First-principles data

Pt3PdSe8, neutral Pd monovacancy (V_Pd) in a sheet, 48-atom cell
functional: GFN1-xTB (tight binding)
computed largest energy gap near the Fermi level: 0.393 eV
computed highest occupied to lowest unoccupied eigenvalue gap: 0.393 eV

Mg2Al3GaO8 in Cm, neutral Al vacancy (4-fold site), 56-atom cell
functional: hybrid DFT (HSE06)
computed largest energy gap near the Fermi level: 4.255 eV
computed highest occupied to lowest unoccupied eigenvalue gap: 1.414 eV
cell spin magnetic moment: 3 μ_B
maximum site-projected spin moment: 0.704 μ_B

InAl2P2As in P63mc, Si substituting for As (Si_As), 1 in 8
functional: hybrid DFT (HSE06)
remark: doubtful
computed largest energy gap near the Fermi level: 0.993 eV
cell spin magnetic moment: 0.000 μ_B
maximum site-projected spin moment: 0.000 μ_B

LaBiAl2O6 in Imm2
functional: hybrid DFT (HSE06)
computed largest energy gap near the Fermi level: 4.785 eV
computed highest occupied to lowest unoccupied eigenvalue gap: 4.785 eV

In2Ga3AsSb4 in Imm2, neutral Ga antisite on the In site (Ga_In) (next to 2 As and 2 Sb), 30-atom cell
functional: r2SCAN0
computed largest energy gap near the Fermi level: 1.068 eV
computed highest occupied to lowest unoccupied eigenvalue gap: 1.068 eV

InGaTe3 in P21/c, Sn substituting for Ga (Sn_Ga), 1 in 8
functional: hybrid DFT (HSE06)
remark: doubtful
computed largest energy gap near the Fermi level: 0.747 eV

Pb3CdSn3Te7 in P1, neutral Te antisite on the Sn site (Te_Sn) (site 3 of 3), 28-atom cell
functional: GW (G0W0 from PBE)
computed largest energy gap near the Fermi level: 0.452 eV
computed highest occupied to lowest unoccupied eigenvalue gap: 0.452 eV

Mg2TiSiN4 in Pmn21, P substituting for N (P_N) (site 1 of 3), 1 in 16
functional: DD-RSH-CAM
computed largest energy gap near the Fermi level: 3.281 eV
computed highest occupied to lowest unoccupied eigenvalue gap: 3.281 eV

Cd3Zn4S3Te4 in R3m
functional: CAM-B3LYP
computed largest energy gap near the Fermi level: 3.156 eV
computed highest occupied to lowest unoccupied eigenvalue gap: 3.156 eV

RbK3Cu2As2 in Pm, Ag substituting for Cu (Ag_Cu), 1 in 8
functional: DD-r2SCANH
computed largest energy gap near the Fermi level: 2.259 eV
computed highest occupied to lowest unoccupied eigenvalue gap: 2.259 eV

Zn2TiO4 in P4322
functional: DFT (r2SCAN)
computed largest energy gap near the Fermi level: 2.788 eV
computed highest occupied to lowest unoccupied eigenvalue gap: 2.788 eV
lab value: Zn2TiO4 (cubic inverse spinel, Fd-3m): optical gap = 3.44 eV (direct Tauc plot, phase assigned within multiphase powder, diffuse reflectance Tauc plot)

triclinic La2W2O9, Ag substituting for W (Ag_W) (5-fold site), 1 in 4
functional: vdW-DF2
remark: doubtful
computed largest energy gap near the Fermi level: 1.330 eV

AgCd2GaS2Se2 in Pm, Al substituting for Ga, 1 in 4
functional: hybrid DFT (HSE06)
computed largest energy gap near the Fermi level: 0.337 eV
computed highest occupied to lowest unoccupied eigenvalue gap: 0.337 eV

In3GaAl4Sb8 in Pm
functional: hybrid DFT (HSE06)
computed largest energy gap near the Fermi level: 0.947 eV
computed highest occupied to lowest unoccupied eigenvalue gap: 0.947 eV

Tl2Hg3Se4 in C2/c, S substituting for Se (S_Se) (site 1 of 2), 1 in 16
functional: DD-RSH-CAM
computed largest energy gap near the Fermi level: 1.999 eV
computed highest occupied to lowest unoccupied eigenvalue gap: 1.999 eV
lab value: undoped Tl2Hg3Se4 (C2/c): optical gap = 1.57 eV (at an unstated temperature)

La3SeO3 in R-3, N substituting for O, 16.7% N
functional: hybrid DFT (HSE06)
computed largest energy gap near the Fermi level: 1.423 eV
computed highest occupied to lowest unoccupied eigenvalue gap: 0.811 eV
cell spin magnetic moment: 1 μ_B
maximum site-projected spin moment: 0.021 μ_B